Formula & Space group & Case & Theory & Remark & Result & measured \\
\hline
W2TiMoTe8 & P3m1 & - & rev-vdW-DF2 & - & formation energy -0.23 eV/atom & - \\
CuSn2As3 & Cc & - & r2SCAN meta-GGA & - & formation energy -0.11 eV/atom & - \\
MgAl2Te4 & I422 & at 4 GPa & WC & - & density of states within about 0.2 eV of the Fermi level 0.073 states/eV per atom & - \\
ZrTeSe4 & C2/m & - & r2SCAN+D3(BJ) & - & mean electron effective mass 0.16 m_e & - \\
ZrTiSSe3 & Pm & - & vdW-DF2 & - & calculated band gap 0.00 eV & - \\
B10N8AsP & C222 & - & HSE06 hybrid DFT & - & calculated smallest direct gap 1.609 eV & - \\
Sc2O3 & Pbca & biaxial ε∥ = +1.2%, (100) plane & r2SCAN meta-GGA & - & volume 11.6 Å³/atom & unstrained Sc2O3 (Ia-3): volume = 11.89 Å³/atom (296 K, diffraction) \\
wurtzite ZnO & - & biaxial ε∥ = +1.2%, (10-10) plane & PET-OMat-S+D3(BJ) (machine-learned potential) & - & volume 12.3 Å³/atom & unstrained ZnO (P63mc): volume = 11.90 Å³/atom (293 K, diffraction) \\
Fe3CoN4 & P-43m & +1.5% biaxial strain in the (001) plane & LAK & - & calculated band gap 0.00 eV & - \\
Co7MnNi2 & P3m1 & - & MACE-MPA-0 (machine-learned potential) & - & formation energy 0.02 eV/atom & - \\
NpSi3 & P4/mmm & biaxial ε∥ = +2.4%, (001) plane & PBEsol+D3(BJ) & - & volume 15.3 Å³/atom & - \\
C12H12N2Te2 & P-1 & at 3 gigapascals & rVV10 & doubtful: the cell isn't fully relaxed & volume 9.8 Å³/atom & C12H12N2Te2 (P-1) at ambient pressure: volume = 11.63 Å³/atom (93 K, diffraction) \\